First-principles data

In experiments on undoped Sb2SeTe2 (R-3m), the band gap is 0.34 eV (296 K, optical transmission).
Q: What does r2SCAN+rVV10 give for a Li_{Sb} center in tetradymite-type Sb2SeTe2 (1/14 substitution)?
A: The calculated maximum gap around the Fermi energy is 0.445 eV and the calculated energy gap between occupied and unoccupied states is 0.000 eV.

Q: What does SCAN0 give for CoN2O2I (Pnma, No. 62)?
A: The calculated maximum gap around the Fermi energy is 3.327 eV and the calculated energy gap between occupied and unoccupied states is 3.327 eV.